DFT results

tetragonal NdFe2Si2 in I4/mmm was studied in LDA (VWN), where its mean density of states in a window of roughly ±0.2 eV centred on EF equals 2.691 states/eV per atom, its spin polarization P close to the Fermi level equals 79.39 % and its largest local magnetic moment (spin contribution) equals 3.082 Bohr magnetons. Within r²SCAN, tetragonal Al3P2As in P-4m2 (at 3 GPa) (remark: without LO-TO splitting) is found to have a highest phonon wavenumber at q = 0 (without LO–TO splitting) of 490 cm^-1. L10 MnPd in P4/mmm was studied in HSE12s, where its calculated bandgap equals 0.00 eV. Within r2SCAN+SOC, orthorhombic Ti3PtN in Pmmm is found to have an E_f of -1.20 eV per atom. SrAgBi in I41md (at 1 GPa) was studied in WC, where its cell volume per atom equals 29.8 A^3/atom. As measured, SrAgBi (P63/mmc) at ambient pressure has a volume of 29.10 Å³/atom (diffraction). monoclinic Ag2CdGeS3Se in Cm was studied in HLE16, where its orientationally averaged electronic relative permittivity εr,∞ equals 4.990 and its directionally averaged long-wavelength refractive index equals 2.234. cubic NaCaSb in F-43m was studied in r2SCAN50, where its calculated bandgap equals 4.10 eV. chalcopyrite CuInS2 in I-42d (+1% equibiaxial strain in (001)) was studied in PET-MAD-S 1.6 (machine-learned potential), where its cell volume per atom equals 21.3 A^3/atom. Measurements on unstrained CuInS2 (I-42d) find a volume of 21.20 Å³/atom (diffraction). cubic WIrTiAl in F-43m was studied in GGA-PBEsol, where its E_f equals -0.23 eV per atom. Within r²SCAN, tetragonal AlGaSe5 in I-4 (remark: without LO-TO splitting) is found to have a highest phonon wavenumber at q = 0 (without LO–TO splitting) of 384 cm^-1. Within PET-OMat-S+D3(BJ) (machine-learned potential), rhombohedral ZnSiS3 in R-3 is found to have a lowest Γ-point phonon frequency excluding acoustic modes (imaginary reported as negative) of 46.11 cm^-1. trigonal Cd5HgSe4Te2 in P3m1 was studied in r²SCAN, where its lowest Γ-point phonon frequency excluding acoustic modes (imaginary reported as negative) equals 17.84 cm^-1, its mean κ_lat (T = 300 K) equals 1.823 W/mK, its in-plane (⊥ c) lattice thermal conductivity at room temperature equals 2.012 W/mK and its directionally averaged lattice thermal conductivity at room temperature without isotope scattering equals 1.839 W/mK.